InPdRuMg (space group F-43m), -2.4% biaxial strain in the (111) plane; r²SCAN (remark: without LO-TO splitting); highest zone-center phonon 304 cm-1
Cr2CSn (space group P63/mmc); HSE06 (remark: doubtful); formation energy 0.1 eV/atom
AlZn2AuY4 (space group R-3m); PBEsol; formation energy -0.5 eV/atom
rutile SnO2, +1.6% uniaxial strain along [110]; PBEsol; calculated smallest direct gap 0.841 eV [measured: unstrained SnO2 (P42/mnm): band gap 3.6 eV (300 K, optical)]
TlHf2N (space group P6_3/mmc); r²SCAN; formation energy -1.0 eV/atom
CuLi4NF2 (space group Immm); PBEsol (remark: doubtful); mean electronic relative permittivity 4.731; long-wavelength refractive index (mean over directions) 2.175
2H-CuScO2; r²SCAN (remark: without LO-TO splitting); highest zone-center phonon 749 cm-1
LiScSe2 (space group P-3m1); PBEsol; electron effective mass 0.55 m_e
WRuIrRh (space group Pmmm); HSE06; bulk modulus 363 GPa
ZnSeO4 (space group I4_1/a), on the lattice of ZnMoO4; HSE06; calculated smallest direct gap 3.641 eV
WO3 (space group P-42_1m), -1.5% biaxial strain in the (001) plane; B3LYP; lowest optical phonon at the zone centre (negative if imaginary) -68.11 cm⁻¹
GaW4Ge (space group P4/mmm); PBEsol; density of states within about 0.2 eV of the Fermi level 0.784 states/eV per atom; Drude plasma energy (mean over directions) 5.026 eV; Drude plasma energy (in the basal plane) 4.555 eV; Drude plasma energy (along c) 5.856 eV; resistivity times mean free path, ρλ (mean over directions) 9.756 10⁻¹⁶ Ω m²; resistivity times mean free path, ρλ (in the basal plane) 10.92 10⁻¹⁶ Ω m²